According to r2SCAN, Si₃C in Imm2 has a frequency of the lowest Γ-point optical mode (negative values denote imaginary frequencies) of 75.48 1/cm.
According to Hartree-Fock, gamma-Ni₂SiO₄ has a V/N of 9.5 Å³/atom. When it is measured, the volume is 9.30 Å³/atom (293 K, diffraction).